Simulation summary

According to DFT (r2SCAN), B2 RuAl (#221) (+2% biaxial strain in the (111) plane) has an atomic volume of 13.6 Å3/atom. When unstrained RuAl (Pm-3m) is measured, the volume is 13.39 Å³/atom (diffraction).

According to revPBE, PtNi<sub>3</sub>Si<sub>4</sub> (#6) (-1.5% biaxial strain in the (001) plane) has an atomic volume of 13.0 Å3/atom.

According to PET-OMat-S (machine-learned potential), GdInN<sub>2</sub> (#166) (+2% biaxial strain in the (0001) plane) has an atomic volume of 14.7 Å3/atom.

At the DFT (r2SCAN) level, Pb<sub>5</sub>GeSi<sub>2</sub> (#8) shows an atomic volume of 33.2 Å3/atom.

At the PET-OMat-S (machine-learned potential) level, ordered Sc<sub>0.5</sub>Al<sub>0.5</sub>N (#123) shows an atomic volume of 10.2 Å3/atom.

According to PBE+D3(BJ), ZnSiN<sub>2</sub> (#160) has an atomic volume of 10.5 Å3/atom.

According to DFT (PBE), ordered Mg<sub>0.5</sub>Zn<sub>0.5</sub>Se (#156) (+0.8% biaxial strain in the (0001) plane) has an atomic volume of 25.5 Å3/atom.

According to DFT (PBE), Li<sub>4</sub>Rh<sub>2</sub>HgPb (#160) has an atomic volume of 16.2 Å3/atom.

At the rigid-ion Morse (force field) level, Ba2ZrSnO6 (P4/mmm) (-2% uniaxial strain along [110]) shows an atomic volume of 14.3 Å3/atom.

According to DFT (LDA), HfWO<sub>5</sub> (#31) has an atomic volume of 13.8 Å3/atom.

According to SevenNet-0+D3(BJ) (machine-learned potential), GeSi<sub>2</sub>O<sub>6</sub> (#21) (at 4 GPa) has an atomic volume of 14.2 Å3/atom.

At the DFT (PBE) level, Mg<sub>2</sub>TiGeO<sub>6</sub> (#146) (-0.8% biaxial strain in the (10-10) plane) shows an atomic volume of 10.2 Å3/atom.

According to MEAM (force field), Fe<sub>3</sub>Al (#225) (at 5 GPa) has an atomic volume of 11.6 Å3/atom.

At the PBE+D3(BJ) level, ordered GaTe<sub>0.5</sub>Se<sub>0.5</sub> (#164) (+0.75% uniaxial strain along [1-100]) shows an atomic volume of 27.3 Å3/atom.

At the PET-OMAD-S (machine-learned potential) level, MgCr<sub>6</sub>Al<sub>2</sub>GaAs<sub>3</sub> (#187) (+1% biaxial strain in the (0001) plane) shows an atomic volume of 13.9 Å3/atom.

At the PET-MAD-S 1.6 (machine-learned potential) level, K<sub>2</sub>PbWF<sub>12</sub> (#65) shows an atomic volume of 18.0 Å3/atom.

According to PET-MAD-S 1.6 (machine-learned potential), ordered Ge<sub>2.5</sub>Si<sub>0.5</sub>N<sub>4</sub> (#82) has an atomic volume of 10.9 Å3/atom.

At the Stillinger-Weber (force field) level, Hg2SSe (P3m1) (-1.2% biaxial strain in the (0001) plane) shows an atomic volume of 26.2 Å3/atom.

At the DFT (PBEsol) level, HfSnO<sub>4</sub> (#166) shows an atomic volume of 10.8 Å3/atom.

According to DFT (PBEsol), Ba<sub>2</sub>ZnTeO<sub>6</sub> (#225) (+2% biaxial strain in the (001) plane) has an atomic volume of 13.7 Å3/atom.

According to DFT (PBE), cubic SrTiO3 (Pm-3m) has an atomic volume of 12.3 Å3/atom. As measured, SrTiO3 (Pm-3m) has a volume of 11.85 Å³/atom (diffraction).

At the DFT (PBE) level, HT-clinoenstatite MgSiO<sub>3</sub> (-1% biaxial strain in the (010) plane) shows an atomic volume of 10.3 Å3/atom. When unstrained MgSiO3 (Pbca) is measured, the volume is 10.39 Å³/atom (diffraction).

At the DFT (PBEsol) level, Li2CaSiO4 (I-42m) shows an atomic volume of 10.2 Å3/atom. Experimentally, it has a volume of 10.33 Å³/atom (diffraction).

According to DFT (PBEsol), V<sub>2</sub>NbCN<sub>2</sub> (#71) has an atomic volume of 9.3 Å3/atom.